First-principles data

With r²SCAN, we obtain for beryllium (P6$_3$/mmc) a volume of 7.9 Å3/atom. In experiments on it, the volume is 8.11 Å³/atom (diffraction).

Calculations on cubic boron phosphide (-3% biaxial strain in the (111) plane) with PBEsol+D3(BJ) yield a volume of 10.7 Å3/atom. Measurements on unstrained BP (F-43m) find a volume of 11.77 Å³/atom (diffraction).

With GGA-PBEsol, we obtain for B1 rubidium fluoride a volume of 22.1 Å3/atom. Experimentally, it has a volume of 22.43 Å³/atom (diffraction).

Calculations on B2 PdCu (Pm$\bar{3}$m) with MACE-MPA-0 (machine-learned potential) yield a volume of 13.8 Å3/atom. Measurements on it find a volume of 13.34 Å³/atom (diffraction).

With GGA-PBEsol, we obtain for body-centered cubic potassium metal (remark: doubtful) a volume of 70.7 Å3/atom. Experimentally, K (Im-3m) has a volume of 75.62 Å³/atom (diffraction).

Calculations on B2 NiAl (Pm-3m) with LDA yield a volume of 11.4 Å3/atom. In the lab, it shows a volume of 11.96 Å³/atom (diffraction).

Calculations on zinc-blende InP (F-43m) (-1.2% uniaxial strain along [110]) with GFN1-xTB (tight binding) yield a volume of 26.5 Å3/atom. When unstrained InP (F-43m) is measured, the volume is 25.03 Å³/atom (diffraction).

With PET-OMAD-S (machine-learned potential), we obtain for 3C-silicon carbide (F$\bar{4}$3m) (-3% uniaxial strain along [001]) a volume of 10.2 Å3/atom. Measurements on unstrained SiC (F-43m) find a volume of 10.35 Å³/atom (diffraction).